Simulation summary

formula & symmetry & system & observed & theory & remark & volume [Å³/atom] \\
\hline
orthorhombic CoPd$_{3}$ & No. 65 & - & - & MS0 & doubtful: the cell isn't fully relaxed & 13.8 \\
orthorhombic NiO$_{4}$V & No. 74 & (001) biaxial strain, ε = -2.4% & - & PBEsol & doubtful & 9.1 \\
PuSe2 & P4/nmm & +1.5% biaxial strain in the (001) plane & - & r²SCAN & - & 24.2 \\
Ba2TaO4 & I4/mmm & - & - & PBEsol & - & 15.7 \\
monoclinic FeGe$_{2}$HfSc & No. 12 & - & - & PBEsol & - & 16.2 \\
tetragonal AlPt$_{2}$Ti & No. 123 & - & - & HISS & - & 14.5 \\
trigonal Cl$_{6}$Hf$_{2}$Li & No. 162 & at 0.5 GPa & - & PBEsol & - & 20.7 \\
orthorhombic BaH$_{5}$RhSr & No. 44 & uniaxial [100] strain of -2.4% & - & SevenNet-l3i5 (machine-learned potential) & - & 15.0 \\
orthorhombic O$_{8}$TiZr$_{3}$ & No. 65 & - & - & BEEF-vdW & - & 12.6 \\
cubic Ni$_{2}$Sc & No. 227 & at 10 GPa & Ni2Sc (Fd-3m) at ambient pressure: volume 13.72 Å³/atom (diffraction) & AM05 & - & 12.4 \\
C10H4Cl2N4Te4 & P21/c & - & - & HSE06+D3 & - & 16.4 \\
Pt4Pd5 & I4/mmm & at 2 GPa & - & PET-MAD-S 1.6 (machine-learned potential) & - & 15.1 \\
rhombohedral Sb$_{2}$Se$_{2}$Te & No. 166 & uniaxial [11-20] strain of +1% & unstrained Sb2Se2Te (R3m): volume 28.79 Å³/atom (diffraction) & rVV10 & - & 30.1 \\
W4Cr9 & R-3m & -1.6% biaxial strain in the (0001) plane & - & MACE-MPA-0 (machine-learned potential) & - & 12.9 \\
tetragonal AgNaS$_{4}$SnZn & No. 82 & (100) biaxial strain, ε = +2% & - & PET-OMAD-S (machine-learned potential) & - & 23.4 \\
rhombohedral CH$_{6}$BF$_{4}$N$_{3}$ & No. 160 & at 4 GPa & CH6BF4N3 (R3m) at ambient pressure: volume 9.73 Å³/atom (diffraction) & rVV10 & - & 7.7 \\
rhombohedral BeHg$_{3}$S$_{4}$ & No. 160 & - & - & r²SCAN & - & 23.0 \\
trigonal CdHgSe$_{2}$ & No. 156 & - & - & SevenNet-0 (machine-learned potential) & - & 30.5 \\
tetragonal OTe$_{4}$Zn$_{5}$ & No. 82 & - & - & HSE06 & - & 24.5 \\
orthorhombic AgAuZn$_{4}$Zr$_{2}$ & No. 38 & - & - & HSE06 & - & 17.3 \\
KBr3 & R-3m & - & - & PBEsol & - & 46.0 \\
orthorhombic Ag$_{2}$Pt$_{6}$Zn & No. 69 & (001) biaxial strain, ε = +1.2% & - & HISS & - & 15.5 \\
C5H13Cl3N2Zn & P21 & at 2 GPa & C5H13Cl3N2Zn (P21) at ambient pressure: volume 11.21 Å³/atom (293 K, diffraction) & rVV10 & - & 9.8 \\
orthorhombic FI$_{3}$Sn & No. 62 & at 4.5 GPa & - & r2SCAN+D3(BJ) & - & 29.9 \\